First-principles data

Within DFT (PBE), LiCuS (space group P4_2/mmc, No. 131) is found to have a volume of 15 Å^3/atom.
Within DFT (PBE), HoFe4Ge2 (space group P4_2/mnm, No. 136) is found to have a unit-cell edge length a of 7.203 Å and a unit-cell edge length c of 3.804 Å. In experiments on it, a = 7.255, c = 3.852 Å (ZrFe4Si2 type).
GaB3N2P2 (space group P3m1, No. 156) was studied in DFT (PBEsol) (remark: doubtful: the gap is so narrow that the bands may be crossed or inverted), where its computed direct gap E_g,dir equals 0.096 eV.
Within DFT (PBE), B2NAs (space group Cm, No. 8) (on the lattice of B2NP) is found to have a density of states within about 0.2 eV of the Fermi energy of 0.158 states/eV per atom and a mean magnitude of the group velocity on the Fermi surface of 5.567 10⁵ m/s.
HfSnO4 (space group Cmmm, No. 65) (+2.4% uniaxial strain along [001], other dimensions held) was studied in GW (G0W0@PBE), where its computed energy gap equals 3.7 eV.
Within revPBE, Mg3PdCu8 (space group P-4m2, No. 115) is found to have a density of states within about 0.4 eV of the Fermi energy of 0.348 states/eV per atom.
Within r2SCAN meta-GGA, rock-salt VO (space group Fm-3m) is found to have a density of states within about 0.2 eV of the Fermi energy of 1.190 states/eV per atom and a mean magnitude of the group velocity on the Fermi surface of 4.142 10⁵ m/s.
Within DFT (PBE), HgZnSeTe (space group R3m, No. 160) (remark: doubtful) is found to have an elastic constant C44 of 14.28 GPa, a Poisson's ratio from the Hill-averaged bulk and shear moduli of 0.350, a longitudinal sound speed in the polycrystalline material of 3.030 km s⁻¹, an isotropic aggregate V_S of 1.456 km s⁻¹ and a Debye characteristic temperature from elastic data of 156.2 K.
Within r2SCAN meta-GGA, Ba3ZrSn2O9 (space group P-3m1, No. 164) is found to have a formation energy of -2.9 eV/atom.
hcp Ru (space group P63/mmc) (+1% biaxial strain in the (0001) plane) was studied in GFN1-xTB (tight binding), where its volume equals 14 Å^3/atom. Experiment gives unstrained Ru (P63/mmc) a volume of 13.57 Å³/atom (diffraction).
Within DFT (PBEsol), a 2D slab of zirconium(IV) selenide is found to have an avg. NN distance r_NN of 2.676 Å, a height difference Δz between the highest and lowest atoms of 3.161 Å, a unit-cell edge length a of 3.741 Å and an avg. NN distance at the Zr site (6 neighbors) of 2.676 Å.
Li6NBi (space group P-6m2, No. 187) (on the lattice of Li6NSb) was studied in WC, where its density of states within about 0.2 eV of the Fermi energy equals 0.054 states/eV per atom.
Within GW (G0W0@PBE), germanium(II) sulfide (space group R3m, No. 160) (-1.5% biaxial strain in the (0001) plane) (remark: doubtful: the gap is so narrow that the bands may be crossed or inverted) is found to have a computed direct gap E_g,dir of 0.274 eV. Experiment gives unstrained GeS (Pnma) a smallest direct gap of 1.7 eV (single crystal, 20 K, photoreflectance).
Within PET-OMat-S (machine-learned potential), HgZn2Pb (space group F-43m, No. 216) (remark: without LO-TO splitting) is found to have a highest phonon wavenumber at q = 0 (without LO–TO splitting) of 70 1/cm.
fluorite-type cobalt disilicide (+1.6% biaxial strain in the (110) plane) was studied in DFT (PBEsol), where its density of states within about 0.2 eV of the Fermi energy equals 0.354 states/eV per atom, its mean magnitude of the group velocity on the Fermi surface equals 7.223 10⁵ m/s, its strain energy per atom equals 6.025 meV atom⁻¹ and its mean in-plane stress (negative in compression) equals 4.487 GPa.
Within SevenNet-l3i5 (machine-learned potential), ordered Ga0.75Al0.25N (space group Pm, No. 6) is found to have a Debye characteristic temperature from elastic data of 634.4 K.
Within DFT (PBE), Au5CuSn2 (space group Pmm2, No. 25) is found to have a density of states within about 0.2 eV of the Fermi energy of 0.295 states/eV per atom.
Within DFT (PBE), SnGeO4 (space group Cmmm) (+2.25% shear strain between [100] and [001]) (remark: without LO-TO splitting) is found to have a highest phonon wavenumber at q = 0 (without LO–TO splitting) of 727 1/cm.
Within r2SCAN+rVV10, ordered Cd0.5Mg0.5O (space group P4/nmm, No. 129) is found to have a density of 5.418 g/cm³, an avg. NN distance r_NN of 2.096 Å, a unit-cell edge length a of 3.997 Å, a unit-cell edge length c of 6.474 Å and an avg. NN distance at the Mg site (4 neighbors) of 2.058 Å.
Li7SbO6 (space group R3) (+2.4% shear strain between [1-100] and [11-20]) was studied in HSE06@PBE, where its computed direct gap E_g,dir equals 5.562 eV.
SnSi2 (space group I-4m2, No. 119) was studied in DFT (PBEsol), where its computed energy gap equals 0.2 eV.
Within DFT (PBEsol), LaLi2GaO4 (space group C2/m, No. 12) (at 10 GPa) is found to have a volume of 11 Å^3/atom.
Within DFT (PBEsol), fluorite-type silicon(IV) oxide is found to have a structural energy difference relative to the P212121 form of 1121 meV atom⁻¹.
La2Si2O7 (space group P21/m) (+1.5% biaxial strain in the (001) plane) was studied in DFT (PBEsol), where its static dielectric constant κ equals 12.